1. Tc2NdSi2 (I4/mmm), nonmagnetic calculation: DFT-r2SCAN E_form -0.6 eV/atom
2. PbTi3H (Pm-3m): DFT-PBEsol E_form -0.3 eV/atom
3. Ga3Lu5O12 (P-1): DFT-HSE06 E_form -3.0 eV/atom
4. Hf3Sr4O10 (I4/mmm): DFT-PBE E_form -3.2 eV/atom
5. cesium hexaiodotellurate (P-3m1): r²SCAN+rVV10 E_form -0.9 eV/atom
6. La2O4 (C2/m): DFT-r2SCAN E_form -3.1 eV/atom
7. CuSr2O2Br (R-3m): DFT-PBE E_form -2.1 eV/atom
8. MoCoSr2O6 (R-3): r²SCAN+rVV10 E_form -2.6 eV/atom; vs experiment: MoCoSr2O6 (I4/m): formation enthalpy = -2423 kJ/mol (powder, 298.15 K, drop solution calorimetry)